First-principles data

According to HSE06, a substitutional Bi impurity at the Te site (Bi_{Te}) (next to 4 Cd) in ordered Cd0.5Zn0.5Se0.25Te0.75 (P-4m2) (1 out of 12) has a theoretical HOMO-LUMO energy gap ΔEHL of 0.000 eV and a maximum atom-resolved spin moment of 0.308 μ_B.

At the PBEsol level, a neutral Pd-on-Ni antisite defect (Pd_{Ni}) in NiPdGe (P4/nmm) (24-site supercell) shows an electronic density of states near the Fermi level (within about 0.4 eV) of 0.217 states/eV per atom.

According to HSE06, Al2Ga3InSb6 (C2) has a theoretical largest eigenvalue gap in the neighborhood of the Fermi level of 1.060 eV and a theoretical HOMO-LUMO energy gap ΔEHL of 1.060 eV.

At the DD-RSH-CAM level, 4H-gallium selenide shows a theoretical largest eigenvalue gap in the neighborhood of the Fermi level of 2.139 eV and a theoretical HOMO-LUMO energy gap ΔEHL of 2.139 eV. Measurements on GaSe (P63mc) find a band gap of 3.5 eV (film, 1 layer, 77 K, scanning tunnelling spectroscopy).

According to LDA, the (010) surface of PdAu4Al (Amm2) (6.0 Å film) (remark: doubtful: it includes the strain energy of another functional's geometry) has a γ_surf of 1.75 J/m².

According to mBEEF, a neutral Sc-on-Ag antisite defect (Sc_{Ag}) in AgIrZrSc (F-43m) (32-atom simulation cell, with respect to the elemental phases) has an E_form of 0.93 eV.

At the LDA level, a substitutional Ga impurity at the Zn site (Ga_{Zn}) in ZnAu3Ba4 (Pmm2) (1 out of 4) shows an electronic density of states near the Fermi level (within about 0.4 eV) of 0.688 states/eV per atom.

At the r2SCAN+rVV10 level, a substitutional N impurity at the O site (N_{O}) (site 3 of 3) in barium manganite (R3m) (1 out of 18) shows a total spin magnetic moment of the cell of 7 μ_B and a maximum atom-resolved spin moment of 2.567 μ_B.

At the HSE06 level, a neutral In vacancy defect (Vac_{In}) in InKH (R-3m) (24-atom simulation cell, with respect to the elemental phases) (remark: doubtful: it includes the strain energy of another functional's geometry) shows an E_form of 1.84 eV.

According to PBEsol, the (100) surface plane of MoTi3N2 (C2/m) (8.5 Å thick film) has a γ_surf of 1.93 J/m².

At the r²SCAN level, a substitutional In impurity at the Pb site (In_{Pb}) (9-fold site) in Pb3Sr5F (Fmmm) (1 out of 12) shows an electronic density of states near the Fermi level (within about 0.4 eV) of 0.564 states/eV per atom.

At the SCAN+rVV10 level, a (100) slab of InCaN (~11 Å thick, indexed on the ordered crystal's axes) shows an electronic density of states near the Fermi level (within about 0.2 eV) of 0.139 states/eV per atom.